DFT results

Compound; Symmetry; System; Functional; Remark; Magnetic moment per atom [μ_B/atom]; experimental value
rhombohedral cobalt chromium oxide (CoCrO3); R-3; -; revPBE0; -; 0.6; -
FeCo2NiN; P4/mmm; -; PBEsol; -; 1.2; -
MgMnPd4Au2N2; I4/mmm; -; HISS; not the ground state; 0.4; -
orthorhombic Fe3CoNi2 intermetallic; Pmmm; -; r2SCAN; -; 1.9; -
Pd2Ni; I4/mmm; -; OFR2; -; 0.5; -
EuMn2P2; P-3m1; on the lattice of EuMn2As2; SOGGA; -; 2.2; -
tetragonal In2Ni4Co2BC; I4/mmm; -; r2SCAN+rVV10; -; 0.2; -
tetragonal TaCo2Ni intermetallic; P4/mmm; lattice fixed to that of TaRh2Ni; PBEsol; -; 0.2; -
Pb2MnO3; Immm; -; PBEsol+U; not the ground state; 0.7; -
MnPt5; Cmmm; -; AM05; -; 0.7; -
orthorhombic TiRhNiCu intermetallic; Pmmm; lattice fixed to that of HfRhNiCu; HSE06; -; 0.0; -
tetragonal magnesium mercury manganese telluride (MgHg2MnTe4); P-4m2; -; r2SCAN+SOC; not the ground state; 0.6; -
inverse Heusler CoFe2Si; F-43m; -0.75% biaxial strain parallel to (001); HISS; doubtful: the cells may be in different spin or electronic states, so their differences needn't come from the stated change; 1.8; unstrained CoFe2Si (F-43m): saturation moment per atom 1.22 μB (polycrystal, 5 K, SQUID magnetometry at 5 T)
L12 Ni3Cr; -; uniaxial [001] strain of +1%; LAK; -; 1.1; -
orthorhombic copper aluminum fluoride (CuAlF5); Immm; -; vdW-DF2; -; 0.1; -
SbFeO3; Pm; -; BLYP; not the ground state; 1.0; -
infinite-layer FeCaO2; P4/mmm; lattice fixed to that of CaCuO2; HSE06; -; 1.0; -
ZrMoSi6; P4/mmm; -; r2SCAN+rVV10; -; 0.1; -
tetragonal Pd2NiGa intermetallic; P4/mmm; -; WC; -; 0.1; -
K2NiF4-type VSr2O4; -; under biaxial strain of +3% in the (001) plane, other dimensions fixed; optB88-vdW; -; 0.1; -
tetragonal sodium manganese antimonide (NaMnSb); P4/nmm; uniaxial [100] strain of -0.5%; r2SCAN; -; 0.0; -
orthorhombic TiFe2Co2Au intermetallic; Imm2; -; PBEsol+SOC; doubtful; 1.1; -
trigonal ruthenium rhodium lead oxide (RuRhPbO6); P312; at 8 gigapascals; r2SCAN; -; 0.3; -
tetragonal MnK2Cl4Br2; I4/mmm; -1.2% biaxial strain parallel to (001); PBEsol; -; 0.3; -
antiperovskite AlGd3C; -; -; HSE06; -; 4.2; -
monoclinic NiCu2SiS3Te; Cm; -; TASK; -; 0.2; -
trigonal IrBaSiO6; P312; uniaxial [11-20] strain of +1%; r2SCAN+rVV10; -; 0.3; -
orthorhombic ZrCoNiGa intermetallic; Imm2; -; r2SCAN; -; 0.5; -
cubic CoV intermetallic; Pm-3m; -; WC; -; 0.9; -
L12 Co3Ti; -; -2.4% biaxial strain parallel to (111); r2SCAN; doubtful; 0.7; -
beta-MnNi; -; uniaxial [110] strain of +1.6%; r2SCAN-L; -; 2.2; -
tetragonal Ti3Mn2Fe intermetallic; P4/mmm; +3% biaxial strain parallel to (001); PBEsol+SOC; -; 0.2; -